Mg7BeSe8 (space group P3m1, no. 156) / mBEEF (remark: doubtful: it includes the strain energy of another functional's geometry) / mixing enthalpy with respect to P63mc MgSe and P63mc BeSe 27.62 meV atom⁻¹
thortveitite (Sc2Si2O7), -3% (100) biaxial strain / DFT (LDA) / atomic volume 10.8 A^3/atom; vs experiment: unstrained Sc2Si2O7 (C2/m): volume = 11.47 Å³/atom (diffraction)